Simulation summary

Calculations on cubic FeNi (space group Pm-3m) with GGA-PBEsol yield a heat of formation of 0.11 eV per atom.

With GGA-PBE, we obtain for cubic In3GaBr3 (space group Pm-3m) a Poisson's ratio (Voigt–Reuss–Hill average) of 0.351.

With GGA-PBEsol, we obtain for ZrTi3O8 (space group Immm) (+1% biaxial strain in the (001) plane) a hole effective mass m_h* harmonically averaged over directions of 2.290 m₀, a ΔE vs. the undeformed cell of 3.782 meV/atom and a mean in-plane stress σ_∥ (positive = tensile) of 5.846 GPa.

With GGA-PBEsol, we obtain for rhombohedral ZnPtF6 (space group R-3) (-0.5% uniaxial strain along [11-20]) a V/N of 12.3 A^3/atom. Experimentally, unstrained ZnPtF6 (R-3) has a volume of 12.37 Å³/atom (diffraction).

Calculations on cubic SrHfO3 (space group Pm-3m) (on the lattice of SrTiO3) with GGA-PBEsol yield a mean nearest-neighbour distance of 2.109 angstrom and an average of the 6 shortest interatomic distances from the Hf site of 1.948 angstrom.

With revTPSS, we obtain for rhombohedral CdMgC2S6 (space group R-3) (+0.5% biaxial strain in the (0001) plane) an electron effective mass m* of 0.52 m₀.

Calculations on a sheet of ZrTe2I2 with GGA-PBEsol (remark: doubtful) yield an electron effective mass m* of 0.80 m₀.

Calculations on orthorhombic RbFeSiO4 (space group Pna21) with PBE+U yield an a of 9.013 angstrom, a b lattice parameter of 9.566 angstrom and a c of 5.523 angstrom.

With GGA-PBE, we obtain for trigonal Au2CuGe3 (space group P-3m1) a V/N of 18.8 A^3/atom.

With LDA, we obtain for rhombohedral Li2MgSi2O6 (space group R-3) (remark: doubtful: it includes the strain energy of another functional's geometry) a heat of formation of -2.69 eV per atom.

With GGA-PBE, we obtain for rhombohedral TiBiFe2O6 (space group R3) a net magnetization of 0.01 μ_B/atom.

Calculations on tetragonal GaSb (space group P4/mmm) (at 3 GPa) with PET-OMAD-S (machine-learned potential) yield a V/N of 21.6 A^3/atom.

Calculations on body-centered cubic Nb with GGA-PBEsol yield a V/N of 17.4 A^3/atom. As measured, it has a volume of 17.98 Å³/atom (diffraction).

Calculations on Rb (space group Im-3m) with GGA-PBEsol yield a bulk elastic modulus of 3 GPa. In the lab, it shows a bulk modulus of 2.5 GPa (bcc).

Calculations on Ba3SnTi2O9 (space group P4/mmm) (at 15 GPa) with GLLB-SC yield an electron effective mass m* of 0.78 m₀.

Calculations on hexagonal ordered Hf0.5Zr0.5Ni3 (space group P-6m2) with MS2 yield an electronic density of states near the Fermi level (within about 0.2 eV) of 0.234 states/eV per atom.

Calculations on rock-salt PbTe (space group Fm-3m) with LDA (VWN) yield a calculated band gap of 0.74 eV. In the lab, it shows a band gap of 0.19 eV (rock salt, 4 K, earlier experiment).

Calculations on tetragonal ordered In0.25Ga0.75N (space group P-4m2) with GGA-PBEsol (remark: doubtful) yield a static dielectric constant of 12.5.

With GGA-PBEsol, we obtain for orthorhombic In2GaSb3 (space group Imm2) (remark: doubtful) an elastic-constant Debye temperature T_D of 205.6 K.

Calculations on orthorhombic Au2Se3 (space group Fdd2) with GGA-PBE yield a bulk elastic modulus of 34 GPa.

Calculations on Ti2RuCu (space group P4mm) with AM05 yield a V/N of 14.1 A^3/atom.

With GGA-PBEsol, we obtain for Co6Pd (space group P-3m1) (+0.75% biaxial strain in the (0001) plane) a perpendicular strain ε_⊥ along the (0001) normal of -0.461 %.

With GGA-PBE, we obtain for cubic TiO2 (space group Fd-3m) (-0.8% uniaxial strain along [001]) a V/N of 24.7 A^3/atom. In experiments on unstrained TiO2 (P42/mnm), the volume is 10.41 Å³/atom (diffraction).

Calculations on trigonal Ti3Mo3C2N4 (space group P-3m1) with GGA-PBEsol yield a heat of formation of -0.71 eV per atom.